delafossite PdCoO2 [R-3m], Li substituting for Co, 1 in 7 | r²SCAN | lattice constant a 2.820 Å | lattice constant c 17.71 Å | mean distance from the doped site to its 6 nearest neighbours 1.963 Å | change in volume per atom -0.617 %
NbPd2, (010) thin film, thickness t ≈ 10 Å | mBEEF | density of states within about 0.2 eV of the Fermi level 0.824 states/eV per atom
Y2PtTe, (11-20) thin film, with a thickness of about 12 Å, orientation given in the ordered crystal's own axes | GGA-PBEsol | lattice constant a 7.156 Å | lattice constant b 7.527 Å | mean distance to the nearest neighbour 2.820 Å | height between the outermost atoms 10.73 Å
ordered SrAs1.5P1.5 [No. 8] | WC | density of states within about 0.4 eV of the Fermi level 0.103 states/eV per atom
Pt10CuAg [No. 8] | r²SCAN | mean distance from Cu to its 12 nearest neighbours 2.767 Å | mean distance from Ag to its 12 nearest neighbours 2.791 Å
ZnRhF6 [No. 148], (10-10) surface, film thickness 5.8 Å | GGA-PBEsol | ionization energy 7.92 eV
Ta5Ti3Si8 [Cm] | optB88-vdW | density of states within about 0.4 eV of the Fermi level 0.533 states/eV per atom
Rh3Cu [No. 139] | vdW-DF3-opt1 | density of states within about 0.4 eV of the Fermi level 1.220 states/eV per atom
HfP2O6F2 [No. 164] | MS2 (remark: doubtful: it includes the strain energy of another functional's geometry) | formation energy -2.68 eV per atom
Sr8Sb5Te [No. 82], Ba_Sr (site 1 of 2), substitution level 1/16 | HSE06 | density of states within about 0.4 eV of the Fermi level 0.497 states/eV per atom
A15 Nb3Ge [No. 223], Sn_Nb, substitution level 1/24 | SCAN+rVV10 (remark: doubtful: it includes the strain energy of another functional's geometry) | substitution energy 0.32 eV
Cs2AuH5 [No. 107] | r²SCAN | lattice constant a 6.275 Å | lattice constant c 9.398 Å
Sc2AsTe [R-3m], Br substituting for Te, 1 in 7 | PET-OMat-S (machine-learned potential) | substitution energy 0.09 eV
hexagonal ZrO | r²SCAN | volume 12.9 Å³ per atom; vs expt.: ZrO (Fm-3m): volume 12.33 Å³/atom (diffraction)
SrSnS2 [No. 31] | HISS | theoretical band gap 1.04 eV
BaFeSi3 [No. 107], neutral V_Fe, vs. pure elements, 25 atoms/cell | TPSS (remark: doubtful: it includes the strain energy of another functional's geometry) | formation energy -0.37 eV
ordered In0.375Ga0.625P [No. 25], neutral V_P (site 4 of 6), vs. pure elements, 32 atoms/cell | LDA (remark: doubtful: it includes the strain energy of another functional's geometry) | formation energy 3.31 eV
BeB2C2 [No. 59], neutral Be_B (site 3 of 3), vs. pure elements, 40 atoms/cell | GGA-PBEsol | formation energy 2.72 eV
Sr2SnO2S2 [No. 12], (010) surface, film thickness 7.6 Å | HSE06 | theoretical band gap 3.12 eV
ZrTi2Re8Al [P3m1] | HSE06 | density of states within about 0.4 eV of the Fermi level 0.561 states/eV per atom
RuTlOCl4 [No. 12], 2D form, 2-layer stack | HSE06 | density of states within about 0.2 eV of the Fermi level 0.335 states/eV per atom
CoGa2 [No. 63], (001) surface, film thickness 12.1 Å | GGA-PBEsol | density of states within about 0.2 eV of the Fermi level 0.564 states/eV per atom
ordered Hf0.75Ti0.25As [No. 156], (11-20) surface, film thickness 7.4 Å | HSE06 (remark: doubtful: it includes the strain energy of another functional's geometry) | surface energy 1.52 J/m²
D022 TaAl3, Ir_Ta, substitution level 1/9 | r2SCAN+D3(BJ)-ATM | substitution energy 0.18 eV